WMoS4, sheet, +2% biaxial strain in its plane by r2SCAN meta-GGA (remark: without LO-TO splitting) => highest zone-center phonon frequency 445 cm-1
tetragonal Cs2PbSnCl6 [P4/mmm, tetragonal] by DFT (PBEsol) => mean electron effective mass 0.20 m_e
arsenopyrite (FeAsS) by PET-MAD-S 1.6 (machine-learned potential) => volume 14.2 Å³/atom; vs observed: volume 14.62 Å³/atom (diffraction)
trigonal SrAl2Si2 [P-3m1, trigonal] by DFT (PBEsol) => volume 22.1 Å³/atom
trigonal Na4Ti3V2O12 [P-3, trigonal] by PBE+U => formation energy -2.81 eV/atom
trigonal GaBP2 [P3m1, trigonal], (0001)-plane biaxial strain: +0.8% by PET-OMat-S (machine-learned potential) (remark: without LO-TO splitting) => highest zone-center phonon frequency 682 cm-1
orthorhombic MgZn2Se3 [Imm2, orthorhombic], uniaxial [001] strain of +1.5% by PET-OMat-S (machine-learned potential) => energy relative to the unstrained cell 0.704 meV/atom, uniaxial stress, positive in tension 0.624 GPa
LiMg6FeO8 [P4/mmm] by DFT (PBE) => density of states within about 0.4 eV of the Fermi level 0.171 states/eV per atom, spin polarisation near the Fermi level -37.35 %, largest spin moment on one atom 3.095 μB
TaNb2PO10 [Pm] by r2SCAN meta-GGA (remark: doubtful) => mean electron effective mass 1.86 m_e
AgVP2 [R-3m] by PET-OMat-S (machine-learned potential) => formation energy -0.17 eV/atom
tetragonal Sb2TiAlO6 [I4/m, tetragonal], external pressure of 12 GPa by MS2 => density of states within about 0.2 eV of the Fermi level 0.272 states/eV per atom
orthorhombic Y2Se2HI [Pmm2, orthorhombic] by DFT (PBEsol) => lattice constant a 3.763 Å, lattice constant b 3.872 Å, lattice constant c 9.575 Å, density 5.519 g/cm³, mean distance to the nearest neighbour 2.538 Å, shortest distance from I to its first shell of neighbours 2.976 Å
Al4PAs2Sb [Amm2] by DFT (PBE) => hole mass (harmonic mean over directions) 0.230 m_e, shear modulus (Hill average) 37.65 GPa, Young's modulus (Hill average) 94.44 GPa, Poisson's ratio (Hill average) 0.254, Vickers hardness (empirical estimate) 5.684 GPa
rhombohedral PtAuZn2Ge2 [R-3m, rhombohedral] by RPBE => theoretical band gap 0.00 eV
monoclinic Cr9Cu3O16 [C2, monoclinic] by PBE+U => lattice constant a 8.586 Å, lattice constant b 8.273 Å, lattice constant c 8.572 Å, β of the conventional cell 90.70 °
rhombohedral ScBi2FeO6 [R3, rhombohedral], (0001)-plane biaxial strain: +0.75% by DFT (PBEsol) (remark: not the ground state) => lowest optical phonon at the zone centre (negative if imaginary) 80.24 cm⁻¹